First-principles data

According to PET-OMat-S (machine-learned potential), orthorhombic ordered Sr0.5Ca0.5PdAl3 in Amm2, No. 38 has a Voigt–Reuss–Hill shear modulus of 28.24 GPa, a VRH Young's modulus of 74.66 GPa, a Hill-averaged Poisson ratio of 0.322, a longitudinal acoustic velocity (polycrystalline average) of 5.149 km/s, a polycrystalline shear wave velocity of 2.639 km/s and an elastic Debye temperature θD of 321.2 K.

According to HSE06+D3, HfClI3 in P63mc (remark: doubtful: two programs disagree under rev-vdW-DF2) has an a-axis length of 8.949 Å and a c-axis lattice parameter of 7.104 Å.

According to LDA, trigonal AgCu8 in P-31m, No. 162 (remark: doubtful: the k-mesh, or the interpolation on it, may be too coarse) has a N(E) within ~0.2 eV of EF of 0.256 states/eV per atom.

According to HSE12, BaCo2Si in P63/mmc has a calculated E_gap of 0.00 eV.

According to MS2, monoclinic Ga2Al2N3P in Cm, No. 8 (remark: doubtful: it includes the strain energy of another functional's geometry) has a heat of formation of -0.70 eV atom⁻¹.

According to r2SCAN, trigonal KGeBiI6 in P312, No. 149 has a CBM effective mass of 0.56 m₀.

Measurements on unstrained Se (trigonal, P3121) find a hole mass of 1.4 m_e (density-of-states). According to vdW-DF2, trigonal Se (uniaxial ε_[11-20] = +4.5%, ε⊥ = 0) (remark: doubtful) has a harmonic mean of the directional hole effective masses of 0.434 m₀.

According to PET-OMAD-S (machine-learned potential), rhombohedral Ag3Ru4 in R-3m, No. 166 has a heat of formation of 0.27 eV atom⁻¹.

According to GAM, monoclinic Pb3S2Se in C2/c, No. 15 (remark: without LO-TO splitting) has a highest phonon wavenumber at q = 0 (without LO–TO splitting) of 193 cm⁻¹.

According to vdW-DF, BaPtP6 in C2/m has a polycrystalline shear wave velocity of 2.404 km/s and an elastic Debye temperature θD of 275.1 K.

According to r2SCAN, orthorhombic Fe3Co3Ni2 in Immm, No. 71 has a heat of formation of -0.15 eV atom⁻¹.

At the RPA@r²SCAN level, orthorhombic Mn5Ni in Pmmm, No. 47 shows a heat of formation of 0.13 eV atom⁻¹.

At the PBEsol+DMFT level, cubic CrIr7 in Fm-3m, No. 225 (+3% biaxial strain parallel to (111)) shows a max. long-lived d moment (PM state) of 1.716 μ_B, a max. d-shell μ_inst of 2.643 μ_B and a QP mass enhancement of 1.828.

According to LDA, monoclinic C4Cl6 in C2/m, No. 12 has a harmonic mean of the directional hole effective masses of 2.458 m₀.

According to PBEsol, tetragonal ZrGe5As8 in I-4, No. 82 has a V/N of 21.9 Å3/atom.

At the mTASK level, monoclinic CrAg5 in C2/m, No. 12 shows a N(E) within ~0.4 eV of EF of 0.259 states/eV per atom and a largest local magnetic moment (spin contribution) of 4.295 μ_B.

According to r2SCAN, trigonal NaCu2LaSb2 in P-3m1, No. 164 has a density ρ of 6.125 g/cm³, a nearest-neighbor distance averaged over all atoms of 2.823 Å, an a-axis length of 4.467 Å, a c-axis lattice parameter of 8.355 Å and an average distance from the Sb site to its 3 nearest neighbors of 2.579 Å.

At the rVV10 level, triclinic C16H22Br6F2As2Sn in P-1, No. 2 (remark: doubtful) shows a harmonic mean of the directional hole effective masses of 2.959 m₀.

At the PBEsol level, monoclinic Co3Pt3Cu in Cm, No. 8 ([001]–[010] shear strain: +4.5%) shows a total magnetic moment per atom of 0.91 μ_B/atom.

Experimentally, unstrained La2Fe2O3S2 (anti-Sr2MnO2Mn2Sb2 type, tetragonal, I4/mmm) has an ordered moment of 3.3 μB (for Fe, 1.8 K, neutron powder diffraction). According to PBEsol, tetragonal La2Fe2O3S2 in I4/mmm, No. 139 (-2.4% axial strain in the [110] direction) has a N(E) within ~0.2 eV of EF of 0.550 states/eV per atom, a spin polarization around the Fermi energy of -29.26 %, a largest local magnetic moment (spin contribution) of 2.903 μ_B, a strain-induced change in total energy of 4.862 meV per atom and an applied uniaxial stress (σ > 0 for tension) of -3.780 GPa.

At the HSE06 level, trigonal Mg3Cd3S4Se2 in P3m1, No. 156 (-3% biaxial strain parallel to (0001)) shows a calculated smallest valence-to-conduction band gap at the same k-point of 2.211 eV, a harmonic mean of the directional hole effective masses of 0.495 m₀, a strain-induced change in total energy of 14.26 meV per atom and a mean in-plane stress σ∥ (positive = tensile) of -2.970 GPa.

According to r²SCANh, rhombohedral ordered In0.25Al0.75Sb0.5As0.5 in R3m, No. 160 (-1.5% biaxial strain parallel to (0001)) has a calculated smallest valence-to-conduction band gap at the same k-point of 0.594 eV.

At the PET-OMat-S (machine-learned potential) level, rhombohedral HfSn5N8 in R-3m, No. 166 (remark: without LO-TO splitting) shows a highest phonon wavenumber at q = 0 (without LO–TO splitting) of 713 cm⁻¹.

According to r2SCAN, orthorhombic Bi5As4Se in Immm, No. 71 has a N(E) within ~0.2 eV of EF of 0.390 states/eV per atom.

At the OFR2 level, NaLiAgF6 in P-31c (remark: doubtful: the average over energy may be far from the value at the Fermi level itself, and can even change the other way) shows a N(E) within ~0.4 eV of EF of 0.611 states/eV per atom.

According to r2SCAN, tetragonal ordered Cd0.2Mg0.8O in I4/mmm, No. 139 has a V/N of 10.3 Å3/atom.

At the HSE06 level, monoclinic Sr5N2Se2 in C2/m, No. 12 shows a CBM effective mass of 0.27 m₀.

According to PET-OMat-S (machine-learned potential), Au3CoSn3 in R-3 has a V/N of 20.8 Å3/atom.

At the r2SCAN level, tetragonal ScRu2GeSi in I4mm, No. 107 shows a V/N of 16.3 Å3/atom.

According to PBEsol, an atomically thin sheet of CdSn5O6 (remark: doubtful) has an E_vac − E_VBM of 4.86 eV.

At the r2SCAN level, V4Co5Sb5 in I-4 (+2% biaxial strain in the (100) plane) (remark: doubtful) shows a harmonic mean of the directional hole effective masses of 2.431 m₀.

At the r²SCAN+rVV10 level, orthorhombic ordered W0.25Mo0.75S0.5Te1.5 in Imm2, No. 44 (+1.5% biaxial strain parallel to (010)) (remark: doubtful: two programs disagree under rev-vdW-DF2) shows a strain-induced change in total energy of 5.613 meV per atom.